crystal	symmetry	system	theory	result	experiment
TiSiC2	P3m1	-	PET-OMat-S+D3(BJ) (machine-learned potential)	elastic constant C44 28.13 GPa; Poisson's ratio (Hill average) 0.338; longitudinal speed of sound in a polycrystal 8.698 km/s; transverse speed of sound in a polycrystal 4.304 km/s; elastic Debye temperature 636.0 K	-
ordered Si0.125Ge0.875	No. 215	under biaxial strain of -2% in the (110) plane	MACE-MPA-0 (machine-learned potential)	volume 22.3 Å³/atom	-
yttrium orthoaluminate (YAlO3)	No. 155	under biaxial strain of -2% in the (0001) plane	GGA-PBEsol	volume 11.1 Å³/atom	unstrained YAlO3 (P63/mmc): volume 12.34 Å³/atom (diffraction)
CsSrBr3	P1	-	GGA-PBE	lattice constant a 6.027 Å; lattice constant b 6.028 Å; lattice constant c 6.028 Å; density 3.490 g/cm³; mean distance to the nearest neighbour 3.239 Å	-
GeSiCSn	No. 31	+1.5% strain applied along the [100] axis	GGA-PBEsol	longest distance from Si to its first shell of neighbours 1.888 Å; mean transverse strain -0.410 %	-
GeSi9	R3m	-	PET-OMat-S (machine-learned potential)	volume 20.7 Å³/atom	-
pyrolusite (manganese dioxide)	-	under biaxial strain of +2.4% in the (001) plane	GGA-PBEsol	lattice constant a 4.476 Å; lattice constant c 2.784 Å; density 5.178 g/cm³; mean distance to the nearest neighbour 1.869 Å; shortest distance from O to its first shell of neighbours 1.869 Å; longest distance from O to its first shell of neighbours 1.918 Å	unstrained MnO2 (pyrolusite, P42/mnm): a = 4.4, c = 2.87 Å; unstrained MnO2 (β, P42/mnm): density 5.03 g/cm³
Sc2PBr3	No. 123	-	MACE-MPA-0 (machine-learned potential)	elastic constant C44 19.49 GPa; Poisson's ratio (Hill average) 0.247; longitudinal speed of sound in a polycrystal 4.925 km/s; transverse speed of sound in a polycrystal 2.856 km/s; elastic Debye temperature 320.2 K	-
InGaAlP3	No. 156	-	GGA-PBE	mean electron effective mass 0.11 m_e	-
211 MAX phase Zr2CAl	-	in the unit cell of Zr2CSn	GGA-PBEsol	density of states within about 0.2 eV of the Fermi level 0.337 states/eV per atom	-
cubic CsO4Cl	No. 216	under biaxial strain of +0.8% in the (001) plane	PW91	volume 21.1 Å³/atom	unstrained CsO4Cl (F-43m): volume 21.01 Å³/atom (diffraction)
Cd6SeSTe4	No. 143	-	GGA-PBE	computed band gap 0.41 eV	-
lanthanum lutetium oxide (LaLuO3)	No. 194	-	GGA-PBE	computed band gap 3.20 eV	LaLuO3 (Pnma): optical gap 5.6 eV (at an unstated temperature, on a single crystal)
LaScAl2O6	No. 164	under biaxial strain of +1% in the (10-10) plane	PBE0	computed smallest direct gap 5.976 eV	-
NbTiMo2	No. 225	-	GGA-PBE	density of states within about 0.2 eV of the Fermi level 1.089 states/eV per atom; mean Fermi velocity 5.087 10⁵ m/s	-
rubidium trifluoromethoxide (RbCOF3)	No. 14	-	HSE	computed smallest direct gap 8.215 eV	-